First-principles data

1. Sn2GeSe3 (space group C2/c): DFT (r2SCAN) cell volume per atom 26 Å³/atom
2. CrMo2NPt (space group P4/mmm, No. 123): DFT (LDA) cell volume per atom 12 Å³/atom
3. Cu2ZnGeSTe3 (space group Aem2): DFT (r2SCAN) cell volume per atom 25 Å³/atom
4. C4H6O2 (space group Fdd2, No. 43): r²SCAN+D3(BJ) cell volume per atom 9 Å³/atom
5. tantalum carbide (space group P6_3/mmc, No. 194): PET-OMAD-S (machine-learned potential) cell volume per atom 13 Å³/atom; vs experimental value: TaC (Fm-3m): volume = 11.04 Å³/atom (diffraction)
6. As4Ga5InP2 (space group Pm, No. 6): hybrid DFT (HSE06) cell volume per atom 23 Å³/atom
7. Au3NaTe4Ti (space group P-43m, No. 215): SevenNet-0 (machine-learned potential) cell volume per atom 32 Å³/atom
8. Cd2SeTe (space group P3m1, No. 156), (11-20)-plane biaxial strain: +3%: DFT (r2SCAN) cell volume per atom 33 Å³/atom
9. BaCaCu4O6 (space group Pmm2, No. 25): DFT-PBEsol cell volume per atom 13 Å³/atom
10. Pd3Si4Y2Zn (space group P-4m2, No. 115): MACE-MPA-0 (machine-learned potential) cell volume per atom 17 Å³/atom
11. As2NbSb2Zr3 (space group P-6m2, No. 187): DFT (r2SCAN) cell volume per atom 22 Å³/atom
12. iron diselenide (space group C2/m, No. 12): PET-OMat-S (machine-learned potential) cell volume per atom 17 Å³/atom; vs experimental value: FeSe2 (Pnnm): volume = 16.48 Å³/atom (50 K, diffraction)
13. C16H12N2O8PtS4 (space group P-1, No. 2), P = 8 GPa: r²SCAN+D3(BJ) cell volume per atom 9 Å³/atom; vs experimental value: C16H12N2O8PtS4 (P-1) at ambient pressure: volume = 11.49 Å³/atom (173 K, diffraction)
14. MnFeCo4Ga2 (space group P4/mmm): DFT-PBEsol cell volume per atom 11 Å³/atom
15. HfTe (space group P4/nmm), +3.6% biaxial strain in the (001) plane: HSE06+D3(BJ) (remark: doubtful: it relaxed to a cell whose proportions differ from the given one's by over 8%) cell volume per atom 23 Å³/atom
16. MgPb2Sn2Te5 (space group R3m, No. 160): DFT-PBEsol cell volume per atom 31 Å³/atom
17. MgSc2Zr (space group P4/mmm): DFT-PBEsol cell volume per atom 23 Å³/atom
18. Al6CoPtRu4 (space group P4/mmm, No. 123): DFT-PBEsol cell volume per atom 13 Å³/atom
19. silver antimony telluride (space group R-3m, No. 166): hybrid DFT (HSE06) cell volume per atom 28 Å³/atom; vs experimental value: AgSbTe2 (P4/mmm): volume = 27.91 Å³/atom (293 K, diffraction)
20. Hg3MgS2Se2 (space group R3m, No. 160): hybrid DFT (HSE06) cell volume per atom 27 Å³/atom
21. manganese diboride (space group R-3m, No. 166): PET-OMat-S (machine-learned potential) cell volume per atom 8 Å³/atom; vs experimental value: MnB2 (P6/mmm): volume = 7.93 Å³/atom (diffraction)
22. C10H8N6 (space group P2_1/c, No. 14): PET-MAD-S 1.6+D3(BJ) (machine-learned potential) cell volume per atom 10 Å³/atom; vs experimental value: volume = 10.30 Å³/atom (288 K, diffraction)
23. CoCuAl2 (space group I4/mmm), +2% uniaxial strain along [110]: DFT-PBEsol cell volume per atom 12 Å³/atom
24. LaOScSe2 (space group P4/nmm, No. 129): revTPSS cell volume per atom 22 Å³/atom